Simulation summary

hybrid DFT (HSE06) run on O4Sc2Sr (Pnma) finished: calculated least direct gap = 5.15 eV
DFT (r2SCAN) run on Sc2Zr2GeS8 (C2/m) finished: calculated least direct gap = 1.17 eV
HSEsol run on CuLiNa2Te2 (P-4m2) finished: calculated least direct gap = 2.12 eV, calculated band gap with spin-orbit coupling = 1.88 eV, density = 4.48 g/cm³, energy above competing phases = -6 meV/atom
hybrid DFT (HSE06) run on α-cristobalite GeO2 (P41212) finished: calculated least direct gap = 5.50 eV, calculated band gap with spin-orbit coupling = 5.50 eV, density = 3.71 g/cm³, energy above competing phases = 15 meV/atom; vs expt.: GeO2 (amorphous): density 3600 kg/m³; GeO2 (rutile, P42/mnm): band gap 4.68 eV (10 K, optical absorption), band gap 4.6 eV (single crystal, spectroscopic ellipsometry)
r2SCANh run on GaHgO2 (C2/m) finished: calculated least direct gap = 1.95 eV, calculated band gap with spin-orbit coupling = 0.18 eV, density = 9.02 g/cm³, energy above competing phases = 159 meV/atom
DFT (r2SCAN) run on PbBiInSn6Te9 (P3) finished: calculated least direct gap = 0.27 eV
hybrid DFT (HSE06) run on NdO4Ta (C2/c) (remark: 4f levels left out) finished: calculated least direct gap = 5.87 eV
hybrid DFT (HSE06) run on Na16O24Si7 (P1) finished: calculated least direct gap = 4.15 eV, density = 2.51 g/cm³, energy above competing phases = 74 meV/atom
PBE0 run on hexagonal La2O3 finished: calculated least direct gap = 6.15 eV, calculated band gap with spin-orbit coupling = 6.01 eV, density = 6.62 g/cm³; vs expt.: band gap 5.7 eV, density 6.565 g/cm³ (hexagonal); La2O3 (C-form, Ia-3): optical gap 5.6 eV (film, onset of strong absorption, UV absorption edge)
hybrid DFT (HSE06) run on CsLuTe4Zn2 (P-3m1) finished: calculated least direct gap = 1.80 eV, calculated band gap with spin-orbit coupling = 1.40 eV
r2SCANh run on KSr2Te4Y (Cmmm) finished: calculated least direct gap = 2.39 eV, calculated band gap with spin-orbit coupling = 2.12 eV, density = 4.61 g/cm³, energy above competing phases = 9 meV/atom
r2SCAN+rVV10 run on Al2AsGa3O10 (R-3) finished: calculated least direct gap = 3.24 eV
hybrid DFT (HSE06) run on Cs2O4U (I4/mmm) finished: calculated least direct gap = 3.80 eV
hybrid DFT (HSE06) run on ordered Mg0.25Cd0.75Te (P-43m) finished: calculated least direct gap = 1.99 eV, calculated band gap with spin-orbit coupling = 1.69 eV
hybrid DFT (HSE06) run on Ba5O13Sn4 (I4/mmm) finished: calculated least direct gap = 3.20 eV, calculated band gap with spin-orbit coupling = 2.91 eV
hybrid DFT (HSE06) run on Zn4ReN5 (Cc) finished: calculated least direct gap = 2.78 eV, density = 6.95 g/cm³